Simulation summary

## Rh2Al2Sn (space group P-3m1), keeping the Rh2In2Sn lattice
PET-OMAD-S (machine-learned potential) results
bulk modulus K: 79 GPa

## LiMnSbO (space group Pmma), keeping the LiMnAsO lattice
hybrid DFT (HSE06) results
calculated energy band gap: 0.00 eV

## ZnAl2O4 spinel (space group Fd-3m)
hybrid DFT (HSE06) results
calculated energy band gap: 5.95 eV

## PtNi8 (space group I4/mmm), ferromagnetic
hybrid DFT (HSE06) results
density of states within about 0.4 eV of the Fermi energy: 0.373 states/eV per atom
spin polarisation near the Fermi level: -44.45 %
maximum local spin moment: 1.091 μB

## U3Si (space group I4/mcm)
MS-PBEl results
formation energy per atom: -0.16 eV/atom
observed: formation enthalpy = -105 kJ/mol (at 298 K, by calorimetry)

## Zn2Ge2AsP2Sb (space group P1), keeping the Zn2Sn2AsP2Sb lattice
hybrid DFT (HSE06) results
calculated Eg^dir: 0.640 eV

## ordered CdS0.25Se0.75 (space group Pmm2)
DFT-LDA results
calculated Eg^dir: 0.346 eV

## TiRhP (space group Pnma)
DFT (r2SCAN) results
formation energy per atom: -1.26 eV/atom